As measured, WSi2 (I4/mmm) has a highest zone-centre phonon of 450 cm⁻¹ (film, Raman scattering). With WC, we obtain for tetragonal WSi2 ((001) in-plane biaxial strain of -2.4%) (remark: doubtful: differences from other cells or methods may come from unequal k-meshes, smearings or other settings; without LO-TO splitting) a highest optical phonon frequency at Γ of 447 cm^-1.